First-principles data

At the r2SCAN level, the (101) facet of CuPdS₂ (space group P4₂/mmc, #131) shows a surface formation energy of 0.60 J m⁻².
At the HSE06 level, InSiS3 (space group R-3) shows a mean atomic volume of 24.5 Å³/atom.
According to r2SCAN, the (110) facet of CuBe₄Al (space group F4̄3m, #216) has a surface formation energy of 1.76 J m⁻².
At the HSE06+D3 level, In₃AsSe₆ (space group P1̄, #2) shows a net magnetization of 0.00 μB/atom.
At the r2SCAN level, α-NaFeO2-type KCeS₂ (remark: the magnetic order is undecided) shows a net magnetization of 0.25 μB/atom.
According to r2SCAN, rock-salt lead polonide has a mean atomic volume of 37.0 Å³/atom. Experimentally, it has a volume of 35.77 Å³/atom (diffraction).
At the DD-r2SCANH with spin-orbit coupling level, orthorhombic zinc tin nitride (space group Pna2₁, #33) shows a calculated band-gap energy of 1.38 eV.
At the r2SCAN+U level, Gd7V8MoF48 (space group C2/m) (remark: the magnetic order is undecided) shows a maximum local magnetic moment of 6.84 μB, a magnetic polarization J of 0.39 T and an energy change from FM to the most stable non-FM ordering of -5 meV per magnetic atom.
At the r2SCAN level, LiSrN (space group P4₂/mmc, #131) shows a mean atomic volume of 18.0 Å³/atom.
According to r2SCAN, the (001) facet of ZrNbPd₆ (space group P4/mmm, #123) has a surface formation energy of 1.68 J m⁻².
At the an optimally tuned hybrid with spin-orbit coupling level, Mg₆Se₅S (space group C2/m, #12) shows a calculated band-gap energy of 3.38 eV.
According to r2SCAN, HfFeGe₂ (space group Pbam, #55) has an energy cost of the most favourable interchange of two atoms of different species of 2.19 eV.
According to r2SCAN, the (100) facet of SrRh₂Ga₂ (space group Fddd, #70) has a surface formation energy of 1.28 J m⁻².
At the r2SCAN level, the (110) facet of Cr₄Al₁₃Si₄ (space group F4̄3m, #216) shows a surface formation energy of 1.57 J m⁻².
According to r2SCAN, the (001) facet of Ta₅Nb₄ (space group Fmmm, #69) has a H adsorption energy (r2SCAN) of -1.07 eV, a Cl adsorption energy (r2SCAN) of -2.65 eV and a r2SCAN-calculated ΔΔE_ads(H − Cl) of 1.58 eV.
According to HSE06, InAlO₃ (space group P6₃/mmc, #194) has a calculated smallest direct band-gap energy E_g,dir of 4.39 eV and a calculated band gap including spin-orbit coupling of 4.06 eV.
At the DD-RSH-CAM with spin-orbit coupling level, BaPbSi₂O₆ (space group Cmcm, #63) shows a calculated band-gap energy of 6.52 eV.
According to G0W0@r2SCAN, Cs3Te2S (space group C2/m) has a calculated QP gap at the G0W0 level of 2.48 eV.
According to r2SCAN, the (011) facet of Pr₃Cu₄Sn₄ (space group Immm, #71) has an adsorption energy of the undissociated CH₄ molecule with the r²SCAN meta-GGA of -0.26 eV.
According to r2SCAN, Ca₂NiIr₃ (space group R3̄m, #166) has a density of 11.63 g/cc, a ΔE vs. competing phases of 4 meV/atom, an E_coh per atom of 5.50 eV per atom and a DOS at the Fermi level of 0.56 per eV per atom.
According to r2SCAN, ZrTa2AlC2 (space group P63/mmc) has a net magnetization of 0.00 μB/atom.
At the HSE06 level, AgPS (space group Pnma, #62) shows a calculated band-gap energy of 0.87 eV.
According to HSE06, Ca2TiSnO6 (space group P21/c) has a net magnetization of 0.00 μB/atom.
At the r2SCAN level, Sr8Al11NbO24Se2 (space group P-4) shows a density of 3.35 g/cc, a ΔE vs. competing phases of 56 meV/atom and an E_coh per atom of 6.06 eV per atom.